First-principles data

Q: What does GFN1-xTB (tight binding) give for BN (space group P-6m2)?
A: The C33 is 10.41 GPa, the C44 is 0.49 GPa and the Hill-averaged Poisson ratio is 0.240.
In experiments on BN (cubic, F-43m), the Poisson's ratio is 0.12 (polycrystal, 298 K).

Task: estimate the RPBE result for a sheet of MoReS4.
Answer: workfunction 4.3 eV

Task: estimate the PBEsol result for Fe2Co2Ni (space group R3m) (+1.5% uniaxial strain along [11-20], other dimensions held) (remark: doubtful).
Answer: density of states N(E) averaged over approximately EF ± 0.2 eV 1.036 states/eV per atom

Task: estimate the PW91 result for AlPO4 (space group I-4) (remark: doubtful: it includes the strain energy of another functional's geometry).
Answer: energy relative to the P3121 phase 4.09 meV per atom

Task: estimate the r2SCAN result for Ga2AlP3 (space group I-4m2).
Answer: average volume per atom 20 Å3/atom

Q: What does MS2 give for NbP (space group I41md)?
A: The calculated band gap Eg is 0.0 eV.
Experimentally, NbP (I41md) has a band gap of 0 eV (non-centrosymmetric tetragonal, metallic, no gap).

Q: What does HSE06@PBE give for PbMgSeTe (space group R3m)?
A: The calculated lowest direct band-gap energy E_dir is 1.383 eV.

Task: estimate the HSE06@PBE result for rock-salt BaSe (space group Fm-3m) (at 2 GPa).
Answer: calculated band gap Eg 2.6 eV
Experimentally, BaSe (Fm-3m) at ambient pressure has a band gap of 3.6 eV.

Q: What does PBE give for Pb8S2Se3Te3 (space group Pm)?
A: The formation energy from the elements is -0.4 eV/atom.

Task: estimate the MS2 result for Na4Br3Cl (space group Pm-3m) (remark: doubtful: it includes the strain energy of another functional's geometry).
Answer: formation energy from the elements -1.8 eV/atom

Q: What does WC give for CoNi3Ge4 (space group Pm)?
A: The density of states N(E) averaged over approximately EF ± 0.2 eV is 0.332 states/eV per atom.

Q: What does SevenNet-l3i5 (machine-learned potential) give for GeBiSbS4 (space group I-4m2)?
A: The formation energy from the elements is -0.2 eV/atom.

Q: What does r2SCAN give for TaFeSb (space group F-43m) (constrained to the VFeSb lattice)?
A: The net spin moment is 0.0 μB per atom.

Q: What does PBE give for a sheet of NbSSe (+1.5% biaxial strain in its plane) (remark: doubtful)?
A: The workfunction is 5.7 eV.

Q: What does PBEsol give for GaAl3As4 (space group Amm2)?
A: The average volume per atom is 23 Å3/atom.

Task: estimate the PBE result for Ge2SbVO6 (space group Amm2).
Answer: average volume per atom 17 Å3/atom

Q: What does PBEsol give for Al3NP2 (space group P3m1) (constrained to the Ga3NP2 lattice)?
A: The C44 is 42.87 GPa, the Hill-averaged Poisson ratio is 0.297, the isotropic aggregate VP is 7.872 km s⁻¹, the transverse wave speed cT in a polycrystalline solid is 4.232 km s⁻¹ and the elastic-constant Debye temperature TD is 546.1 K.

Task: estimate the PET-OMAD-S (machine-learned potential) result for InGaZnO4 (space group R3m) (ε_biax = +2.4% in the (0001) plane).
Answer: E_strained − E_unstrained 10.31 meV per atom and mean in-plane stress σ∥ (positive = tensile) 5.611 GPa

Task: estimate the PBE result for Cs4HFBr2 (space group Cmmm).
Answer: maximum distance from Cs to its first-shell neighbors 3.053 angstrom

Task: estimate the rSCAN result for RuCoPtNi (space group Pmmm).
Answer: net spin moment 1.3 μB per atom

Task: estimate the PBEsol result for SrScC4 (space group C2/m).
Answer: formation energy from the elements 0.0 eV/atom

Q: What does MACE-MPA-0 (machine-learned potential) give for chalcopyrite CuGaSe2 (space group I-42d) (remark: without LO-TO splitting)?
A: The highest Γ-point phonon frequency is 223 cm-1.
Experiment gives CuGaSe2 (I-42d) a highest zone-centre phonon of 273 cm⁻¹ (chalcopyrite, single crystal, E mode, Raman).

Task: estimate the r2SCAN result for CoSn (space group Pm-3m).
Answer: C12 96.29 GPa, C44 4.07 GPa, max. atomic spin moment ms 1.089 μB, Hill-averaged Poisson ratio 0.443, isotropic aggregate VP 4.034 km s⁻¹ and transverse wave speed cT in a polycrystalline solid 1.289 km s⁻¹

Q: What does r2SCAN give for TiRuNi2Si8 (space group P2/m) (P = 6 GPa)?
A: The calculated band gap Eg is 0.0 eV.

Q: What does r2SCAN+D3(BJ) give for W2Sn2S5Te3 (space group P3m1) (ε_biax = -0.5% in the (0001) plane)?
A: The density of states N(E) averaged over approximately EF ± 0.4 eV is 0.220 states/eV per atom, the E_strained − E_unstrained is 0.720 meV per atom and the mean in-plane stress σ∥ (positive = tensile) is -0.925 GPa.

Task: estimate the mBJ result for ScInN2 (space group C2/m) (remark: doubtful).
Answer: reciprocal of the direction-averaged inverse hole effective mass 0.641 m0

Task: estimate the PBE+D3 result for Sn2ZnO3 (space group Cmm2).
Answer: calculated band gap Eg 0.7 eV

Q: What does r2SCAN+D3(BJ) give for δ-GaSe (uniaxially strained by +1% along [11-20])?
A: The average volume per atom is 25 Å3/atom.
In experiments on unstrained GaSe (P63mc), the volume is 24.41 Å³/atom (diffraction).

Q: What does rigid-ion Morse (force field) give for tetragonal rutile SnO2 ((110)-plane biaxial strain: +2.4%, cell clamped out of plane) (remark: without LO-TO splitting)?
A: The highest Γ-point phonon frequency is 805 cm-1.
As measured, unstrained SnO2 (rutile, P42/mnm) has a highest zone-centre phonon of 776 cm⁻¹ (B2g Raman).

Q: What does r2SCAN+D3(BJ) give for In3Ga2AlP6 (space group Cm)?
A: The electron effective mass is 0.14 m0.

Q: What does SCAN give for ScAlN2 (space group Cm) (ε_biax = -1.5% in the (010) plane)?
A: The reciprocal of the direction-averaged inverse hole effective mass is 2.696 m0.

Q: What does r2SCAN give for ZrTi2VSi4 (space group Pmmm) (P = 12 GPa)?
A: The maximum distance from Si to its first-shell neighbors is 2.876 angstrom and the volumetric strain is -7.412 %.